At the HSE06 level, rhombohedral NaY2FeO6 (No. 148) (under uniaxial strain of +3% in the [0001] direction, other dimensions fixed) shows a computed energy band gap of 2.8 eV. According to revPBE, Si2CGe (R3m) (-0.75% uniaxial strain along [11-20]) has a DOS near EF (about ±0.2 eV) of 0.211 states/eV per atom. According to PBEsol, tetragonal RuCoSi4 (No. 123) has a unit cell dimension a of 3.728 Å, a lattice parameter c of 5.857 Å, a density ρ of 5.556 g/cc and a mean nearest-neighbour distance of 2.317 Å. According to r²SCAN+rVV10, tetragonal ordered MnSe0.25Te0.75 (No. 99) (under biaxial strain of -1% in the (001) plane) has a net magnetic moment μ of 0.0 μB/atom. At the PBE level, tetragonal CsPbClBr2 (No. 123) (-4.5% [100] uniaxial strain) shows a lattice parameter c of 12.11 Å, a density ρ of 4.423 g/cc, a mean nearest-neighbour distance of 3.122 Å, a distance from bromine to the closest atom in its first coordination shell of 2.806 Å, a distance from Br to its farthest first-shell neighbor of 3.048 Å and a mean ε_trans of 0.665 %. At the MACE-MPA-0 (machine-learned potential) level, Pb3Pt2S4Se (Cm) shows a volume per atom of 24 Å³ per atom. At the HSE06 level, ZrTiO4 (Cmmm) (+0.75% shear strain between [100] and [001]) shows a computed energy band gap of 3.6 eV. Experiment gives unstrained ZrTiO4 (alloy, Pbcn) a band gap of 3.65 eV (diffuse reflectance at room temperature). At the BLYP level, MnFeCo6 (P4/mmm) shows a DOS near EF (about ±0.2 eV) of 1.479 states/eV per atom, a spin polarisation in the vicinity of the Fermi level of -20.35 % and a largest on-site spin moment of 2.591 μ_B. At the TPSS level, monoclinic LaAs3O8 (No. 8) shows an electron effective mass of 1.34 m0. According to PBE, hexagonal cesium manganese triiodide (CsMnI3) (No. 194) (under biaxial strain of -3.6% in the (0001) plane) has a computed energy band gap of 1.8 eV. According to r2SCAN, orthorhombic Ge2N2O (No. 36) has a computed energy band gap of 3.3 eV. According to PET-OMat-S+D3(BJ) (machine-learned potential), KNaNiF4 (I4mm) (+2% uniaxial strain along [110]) has an energy relative to the unstrained structure of 1.123 meV per atom and an applied uniaxial stress (σ > 0 for tension) of 1.260 GPa. According to HSE06, a two-dimensional structure of ordered GeAs0.5P0.5 (ε_biax = +4.5% in plane) has a computed energy band gap of 1.6 eV. At the r2SCAN level, rhombohedral VGa3O6 (No. 146) shows a largest on-site spin moment of 1.840 μ_B. According to r2SCAN, Pt (Fm-3m) has a C44 of 63.17 GPa, a Poisson's ratio (Voigt–Reuss–Hill average) of 0.406, a longitudinal wave velocity of the polycrystalline aggregate of 4.040 km/s, a polycrystalline shear wave velocity of 1.611 km/s and an elastic-constant Debye temperature TD of 218.9 K. In the lab, it shows a C44 of 76 GPa (fcc), a Poisson's ratio of 0.377 (cast), a longitudinal speed of sound of 3.96 km/s (polycrystal, 293 K), a transverse speed of sound of 1730 m/s, or 1.73 km/s (293 K) and a Debye temperature of 225 K. At the PBEsol level, monoclinic Ga6PAs2Sb3 (No. 6) (-0.5% [010] uniaxial strain) shows a distance from P to its farthest first-shell neighbor of 2.462 Å.